Computed values

In the lab, unstrained W (Im-3m) shows a volume of 15.85 Å³/atom (diffraction). MACE-MPA-0 (machine-learned potential) predicts that bcc W (under biaxial strain of +1% in the (111) plane) has a volume of 16.2 Å³/atom.